{"formula": "Cd2FeHgTe4 (cadmium iron mercury telluride)", "sg": "Pmm2", "xc": "hybrid DFT (HSE06)", "lattice parameter a [angstrom]": 4.599, "b-axis lattice constant [angstrom]": 9.173, "unit-cell edge length c [angstrom]": 6.423, "density ρ [g/cm³]": 6.078, "avg. NN distance rNN [angstrom]": 2.764, "shortest bond length from Hg to its first coordination sphere [angstrom]": 2.837}
{"formula": "Cu4La4O4SSe3", "sg": "P4mm", "xc": "DFT (r2SCAN)", "lattice parameter a [angstrom]": 5.714, "unit-cell edge length c [angstrom]": 8.733, "density ρ [g/cm³]": 6.656, "avg. NN distance rNN [angstrom]": 2.397, "shortest bond length from La to its first coordination sphere [angstrom]": 2.367, "maximum first-shell bond length around lanthanum [angstrom]": 2.375}
{"formula": "Hf4Se7Te", "sg": "P3m1", "case": "-3% biaxial strain in the (0001) plane", "xc": "r2SCAN+D3(BJ)", "lattice parameter a [angstrom]": 3.661, "unit-cell edge length c [angstrom]": 25.50, "density ρ [g/cm³]": 7.823, "avg. NN distance rNN [angstrom]": 2.661, "shortest bond length from Se to its first coordination sphere [angstrom]": 2.623, "maximum first-shell bond length around selenium [angstrom]": 2.651}
{"formula": "Cd3HgS4", "sg": "R3m", "xc": "DFT (r2SCAN)", "lattice parameter a [angstrom]": 4.172, "unit-cell edge length c [angstrom]": 40.81, "density ρ [g/cm³]": 5.395, "avg. NN distance rNN [angstrom]": 2.551, "shortest bond length from Hg to its first coordination sphere [angstrom]": 2.565, "maximum first-shell bond length around mercury [angstrom]": 2.567}
{"formula": "Hf2ZrO (hafnium zirconium oxide)", "sg": "Cc", "case": "+0.5% biaxial strain in the (001) plane", "xc": "DFT (r2SCAN)", "lattice parameter a [angstrom]": 9.733, "b-axis lattice constant [angstrom]": 5.639, "unit-cell edge length c [angstrom]": 6.061, "density ρ [g/cm³]": 10.99, "avg. NN distance rNN [angstrom]": 2.251, "shortest bond length from O to its first coordination sphere [angstrom]": 2.239}
{"formula": "Ti-Ta-Fe compound TiTa4Fe5", "sg": "P4/mmm", "case": "+2.4% biaxial strain in the (001) plane", "xc": "DFT (PBEsol)", "lattice parameter a [angstrom]": 3.077, "unit-cell edge length c [angstrom]": 14.72, "density ρ [g/cm³]": 12.52, "avg. NN distance rNN [angstrom]": 2.624, "shortest bond length from Fe to its first coordination sphere [angstrom]": 2.609, "maximum first-shell bond length around iron [angstrom]": 3.077}
{"formula": "Pd-In-Sn compound Pd3InSn2", "sg": "P-6m2", "case": "at 3 GPa", "xc": "DFT (r2SCAN)", "lattice parameter a [angstrom]": 5.574, "unit-cell edge length c [angstrom]": 4.459, "density ρ [g/cm³]": 9.292, "avg. NN distance rNN [angstrom]": 2.755, "shortest bond length from Sn to its first coordination sphere [angstrom]": 2.747, "maximum first-shell bond length around tin [angstrom]": 2.787}
{"formula": "C26H18N4Ni", "sg": "Cmc21", "case": "at 3 GPa", "xc": "r2SCAN+rVV10", "lattice parameter a [angstrom]": 19.97, "b-axis lattice constant [angstrom]": 12.39, "unit-cell edge length c [angstrom]": 6.309, "density ρ [g/cm³]": 1.895, "avg. NN distance rNN [angstrom]": 1.168, "shortest bond length from C to its first coordination sphere [angstrom]": 1.079, "observed": "C26H18N4Ni (Cmc21): a = 20.428, b = 12.905, c = 6.973 Å (150 K, diffraction, on the paper's own axes)"}